Formula, Space group, Theory, Remark, Bulk/shear modulus ratio, Compressional wave velocity [km s⁻¹], Transverse speed of sound [km s⁻¹], Mean acoustic wave velocity [km s⁻¹], Debye temp. [K], "κ_L,min [W m⁻¹ K⁻¹]", measured
yttrium aluminum silicide Y6AlSi2, Immm, DFT-r2SCAN, "metallic, and in good metals electrons carry most of the heat", 1.56, 5.13, 3.01, 3.34, 335, 0.71, -
Ti4CrAu3, P4/mmm, DFT-r2SCAN, "metallic, and in good metals electrons carry most of the heat", 2.46, 4.43, 2.28, 2.55, 299, 0.78, -
Mg7Si8O22F2, Pnnm, DFT-r2SCAN, -, 1.71, 7.53, 4.32, 4.79, 635, 1.8, -
intermetallic NiInGa, F-43m, DFT-r2SCAN, "metallic, and in good metals electrons carry most of the heat", 2.76, 4.45, 2.20, 2.47, 284, 0.74, -
Cr6CN3, P1, DFT-r2SCAN, "metallic, and in good metals electrons carry most of the heat", 1.30, 7.22, 4.45, 4.91, 684, 2.0, -
Sr2Pd3AuZn4, P-4m2, DFT-r2SCAN, "metallic, and in good metals electrons carry most of the heat", 4.40, 3.62, 1.51, 1.71, 187, 0.50, -
intermetallic Mg12RuZn6, R-3, DFT-r2SCAN, "metallic, and in good metals electrons carry most of the heat", 2.04, 4.91, 2.67, 2.98, 334, 0.81, -
BaGeN2, Cmce, DFT-r2SCAN, -, 3.40, 4.74, 2.18, 2.46, 287, 0.78, -
sarcopside-type Co3(PO4)2, -, r²SCAN+U, -, 2.14, 6.34, 3.40, 3.80, 506, 1.5, -
NiAsF, P2_1, DFT-r2SCAN, -, 2.37, 5.06, 2.63, 2.94, 360, 0.97, -
orthorhombic-I HfO2, -, DFT-r2SCAN, -, 1.94, 6.20, 3.42, 3.82, 510, 1.5, "HfO2 (P21/c): Debye temperature = 484 K (polycrystal, from elastic constants, from sonic-resonance elastic moduli)"
SrMn(SeO3)2, P2_1/c, r²SCAN+U, -, 1.87, 3.82, 2.14, 2.38, 281, 0.71, -